Measurements on Co2TiGe (Fm-3m) find a formation enthalpy of -237 kJ/mol (give or take 0.039, at 298 K, by direct synthesis calorimetry). r2SCAN meta-GGA gives Heusler Co2TiGe a formation energy from the elements of -0.50 eV/atom.
r2SCAN+rVV10 gives Li2ZnSiS4 (I-4) a formation energy from the elements of -1.17 eV/atom.